First-principles data

HSE06 hybrid DFT predicts that orthorhombic zinc silicon phosphide in #33 (-0.75% [100] uniaxial strain) has a calculated band gap of 2.17 eV. Experimentally, unstrained ZnSiP2 (I-42d) has a band gap of 2.07 eV (experimental pseudodirect gap quoted from Landolt-Börnstein).

sX-LDA gives tetragonal ordered PbSn0.5Si0.5As2 in #82 a calculated band gap of 0.27 eV.

HSE06 hybrid DFT predicts that CmPt2 in Fd-3m (+1% uniaxial strain along [111], other dimensions held) has a calculated band gap of 0.00 eV.

OFR2 gives B2 RuAl in Pm-3m a calculated band gap of 0.00 eV. Experiment gives RuAl (Pm-3m) a band gap of 0 eV (metallic, no gap).

HSE06 hybrid DFT gives orthorhombic SnCu3O4 in #25 a calculated band gap of 0.00 eV.

GW (G₀W₀@r²SCAN) gives orthorhombic scandium niobate in #65 (-0.8% [100] uniaxial strain) a calculated band gap of 3.67 eV. When unstrained ScNbO4 (monoclinic wolframite-type, P2/c) is measured, the band gap is 4.8 eV (powder, UV-vis diffuse reflectance).

HSE06 hybrid DFT predicts that PbHg2ZnSe4 in R3m (on the lattice of PbHg2ZnS4) has a calculated band gap of 1.27 eV.

HSE06 hybrid DFT predicts that rhombohedral Pb2SnHg2Se5 in #160 has a calculated band gap of 0.00 eV.